When NaGaGeO4 in I-4 is calculated with DD-r2SCANH, the computed lowest direct bandgap is 7.376 eV. We ran DFT-r2SCAN on Ta4N3 in I4/mmm and found that its volume per atom is 11.8 A^3/atom. We ran DFT-r2SCAN on MgZr3 in Cmcm and found that its volume per atom is 23.0 A^3/atom. When NiAu2Si in I-4m2 is calculated with DFT-r2SCAN, the DOS within ~0.2 eV of EF is 0.494 states/eV per atom and the mean Fermi speed is 4.450 10⁵ m/s. We ran vdW-DF-cx on Ca6Si2O in Fm-3m (remark: doubtful: it includes the strain energy of another functional's geometry) and found that its ΔEf is -1.06 eV per atom. We ran DFT-HSE06 on Ba2Ga3Si in P6/mmm (remark: without LO-TO splitting) and found that its highest optical phonon frequency at Γ is 320 cm⁻¹. When Ti2Cu2C in R-3m is calculated with DFT-r2SCAN, the computed VBM–CBM gap is 0.00 eV. We ran HSEsol+SOC on MoPd3 in P63/mmc and found that its computed VBM–CBM gap is 0.00 eV. We ran DFT-r2SCAN on Sr2CaIn3Bi6 in C2/m and found that its volume per atom is 31.0 A^3/atom. We ran DFT-HSE06 on GeSb2Se2Te2 in R-3m ((10-10) biaxial strain, ε = -2%) and found that its DOS within ~0.2 eV of EF is 0.079 states/eV per atom, its strain-induced change in total energy is 7.482 meV per atom and its average in-plane stress (tensile positive) is -1.958 GPa. When CoPdCu2In in P3m1 (keeping the CoPdAu2In lattice) is calculated with DFT-PBEsol, the DOS within ~0.2 eV of EF is 1.081 states/eV per atom, the DOS spin polarization near EF is -61.97 % and the largest single-site spin moment (m_max) is 1.941 μ_B. When Ba2FeLi in R3m is calculated with DFT-r2SCAN (remark: not the ground state), the density is 3.398 g/cm^3, the mean distance to the closest neighbouring atom is 3.139 angstrom, the lattice constant a is 4.768 angstrom, the length of lattice vector c is 25.12 angstrom and the Fe-site bond length averaged over the 3 nearest neighbours is 2.753 angstrom. We ran r2SCAN+rVV10 on HfRuIrIn in F-43m and found that its ΔEf is -0.73 eV per atom. When BeZn3S3Te in P3m1 is calculated with r2SCAN+rVV10, the electron effective mass is 0.22 m0. We ran DFT-HSE06 on Ag2PS3 in Imm2 and found that its DOS within ~0.2 eV of EF is 0.060 states/eV per atom. We ran PET-OMAD-S (machine-learned potential) on Cd3PBr2Cl in Pm and found that its VRH shear modulus G is 6.07 GPa, its aggregate Young's modulus Y (VRH) is 15.97 GPa, its isotropic Poisson ratio (VRH) is 0.315, its longitudinal sound speed in the polycrystalline material is 2.323 km/s, its transverse elastic wave velocity in the polycrystal is 1.208 km/s and its elastic Debye temperature θD is 126.6 K. When YPd5Sn in P4/mmm is calculated with WC, the volume per atom is 17.8 A^3/atom. When RbBrF6 in R-3m (-1.5% biaxial strain in the (10-10) plane) is calculated with PET-OMat-S (machine-learned potential), the strain-induced change in total energy is 0.572 meV per atom and the average in-plane stress (tensile positive) is -0.358 GPa. We ran PET-OMat-S (machine-learned potential) on AlB2P2Sb in P3m1 (on the lattice of GaB2P2Sb) and found that its softest optical mode frequency at q = 0 (negative if unstable) is 93.90 cm⁻¹. When ordered Sn0.75Si0.25O2 in R-3 is calculated with DFT-HSE06, the computed VBM–CBM gap is 3.07 eV. We ran rVV10 on BiBr3 in C2/m (+1% biaxial strain in the (001) plane) and found that its volume per atom is 36.1 A^3/atom. Measurements on unstrained BiBr3 (C2/m) find a volume of 36.37 Å³/atom (diffraction). We ran DFT-HSE06 on BaVF6 in R-3m and found that its volume per atom is 14.3 A^3/atom. We ran DFT-r2SCAN on Y3Sc2InN6 in Cmmm and found that its electron effective mass is 0.30 m0. When Ta2N in P63/mmc (keeping the Mo2N lattice) is calculated with DFT-r2SCAN, the DOS within ~0.2 eV of EF is 0.414 states/eV per atom.